DFT results

InLi$_2$Pd (space group F-43m), -2% uniaxial strain parallel to [111] | PBEsol | density of states at the Fermi level: 0.377 states/eV per atom | mean Fermi velocity: 8.715 10⁵ m/s
AlBN$_2$ (space group Pmc2$_1$), +2% uniaxial strain parallel to [100] | CHGNet 0.3.0+D3(BJ) (machine-learned potential) | energy relative to the unstrained cell: 3.145 meV/atom | uniaxial stress, positive in tension: 5.805 GPa
cubic barium zirconate (space group Pm-3m), under an applied pressure of 6 GPa | PW91 | calculated smallest direct gap: 3.381 eV [observed: BaZrO3 (cubic perovskite, Pm-3m) at ambient pressure: smallest direct gap 4.89 eV (UV-visible transmittance)]
Ge$_3$Si$_5$Ta$_2$W$_2$ (space group Pm) | PBEsol | formation energy: -0.34 eV per atom
Al$_3$As$_6$BGa$_2$ (space group P3m1) | PET-OMAD-S (machine-learned potential) (remark: without LO-TO splitting) | highest zone-center phonon frequency: 597 cm⁻¹
Al$_2$NP (space group R3m), (0001) plane strained biaxially by +2% | HSE03 | calculated smallest direct gap: 0.202 eV
HfPdSe$_4$ (space group P2/m), (100) plane strained biaxially by +3% | rev-vdW-DF2 | volume: 23.2 Å³ per atom
C$_2$N$_5$Ti$_5$V$_2$ (space group R3m), (0001) plane strained biaxially by +1.5% | PET-OMAD-S (machine-learned potential) | energy relative to the unstrained cell: 6.399 meV/atom | mean in-plane stress, positive in tension: 7.335 GPa
rock-salt silver chloride, under biaxial strain of +2% in the (001) plane, other dimensions fixed | GFN1-xTB (tight binding) | energy relative to the unstrained cell: 7.320 meV/atom | mean in-plane stress, positive in tension: 2.516 GPa
O$_5$TiW (space group I4mm), under an applied pressure of 20 GPa | SevenNet-0 (machine-learned potential) | volume: 14.9 Å³ per atom
C (carbon), 2D form, biaxially strained in plane by +3.2% | PBE | lowest optical phonon at the zone centre (negative if imaginary): 866.8 cm⁻¹
FeHO$_2$ (space group Pmn2$_1$), +6.75% [100]/[001] shear strain | rSCAN | net magnetic moment: 0.25 μB per atom
Cd$_2$S$_7$SeZn$_6$ (space group P3m1), (0001) plane strained biaxially by -1.6% | Stillinger-Weber (force field) | energy relative to the unstrained cell: 4.590 meV/atom | mean in-plane stress, positive in tension: -2.107 GPa
TaSnTe4 (space group P-6m2) | LDA | density of states within about 0.2 eV of the Fermi level: 0.843 states/eV per atom
GaIn$_3$SSe$_3$ (space group P3m1) | PET-OMAD-S+D3(BJ) (machine-learned potential) | shear modulus (Hill average): 19.20 GPa | Young's modulus (Hill average): 49.03 GPa | elastic constant C11: 77.35 GPa | elastic constant C12: 28.84 GPa | elastic constant C13: 17.62 GPa | elastic constant C33: 54.44 GPa
SrCaO2 (space group R-3m), -1.2% uniaxial strain along [0001] | LDA (remark: doubtful: the differences between the cells may be largely numerical noise or rounding) | mean electron effective mass: 0.53 electron masses
clinopyroxene magnesium metagermanate | MACE-MPA-0 (machine-learned potential) | volume: 11.3 Å³ per atom [observed: volume 10.88 Å³/atom (293 K, diffraction)]
As$_6$Ga$_8$PSb (space group Pmm2) | PET-OMAD-S (machine-learned potential) | formation energy: -0.29 eV per atom
O$_6$SnSr$_2$Zr (space group P4/mmm) | PBE | density: 5.614 g/cm³ | mean distance to the nearest neighbour: 2.231 Å | lattice constant a: 4.156 Å | lattice constant c: 8.242 Å | shortest distance from Sn to another atom: 2.040 Å
PbSe$_2$Zn (space group P3m1) | PBEsol | density: 6.154 g/cm³ | mean distance to the nearest neighbour: 2.560 Å | lattice constant a: 4.052 Å | lattice constant c: 8.172 Å | mean distance from the Pb site to its 4 nearest neighbours: 2.955 Å
Ir$_2$TiZn (space group Fm-3m) | r2SCAN+SOC | formation energy: -0.78 eV per atom
Ti2TaMoAl12 (space group P4/mmm) | PET-OMat-S (machine-learned potential) | bulk modulus: 115 GPa
Re$_4$S$_2$SeTe$_5$ (space group P3m1) | LDA | formation energy: 0.09 eV per atom
gray As (space group R-3m) | PBEsol | volume: 20.9 Å³ per atom [observed: volume 21.53 Å³/atom (diffraction)]
AuPO2 (space group R-3m) | PET-OMat-S (machine-learned potential) | lowest optical phonon at the zone centre (negative if imaginary): -330.1 cm⁻¹
Al$_5$Co$_3$ (space group Pm), (001) plane strained biaxially by +2% | r2SCAN | density of states within about 0.2 eV of the Fermi level: 0.647 states/eV per atom
BaNiP (space group P2$_1$3) | PBE | formation energy: -0.83 eV per atom
Al$_2$GaN$_4$Sc (space group Cm), (010) plane strained biaxially by +2.4% | PBEsol | calculated band gap: 2.52 eV
S$_7$SeSn$_4$ (space group P3m1), +3% uniaxial strain parallel to [0001] | PBEsol+D3(BJ) | mean electron effective mass: 0.36 electron masses
WMoS4 (space group P-6m2) | HSE06 | calculated band gap: 1.33 eV [observed: WMoS4 (alloy, P63/mmc): band gap 1.4 eV (photoluminescence at ambient conditions)]
Ge$_2$In$_2$O$_5$ (space group P-3m1) | rSCAN (remark: doubtful: it includes the strain energy of another functional's geometry) | formation energy: -1.12 eV per atom
ZrO$_2$ (zirconia) (space group P4$_2$/nmc), -3% uniaxial strain parallel to [001] | PBEsol | energy relative to the unstrained cell: 10.77 meV/atom | uniaxial stress, positive in tension: -10.40 GPa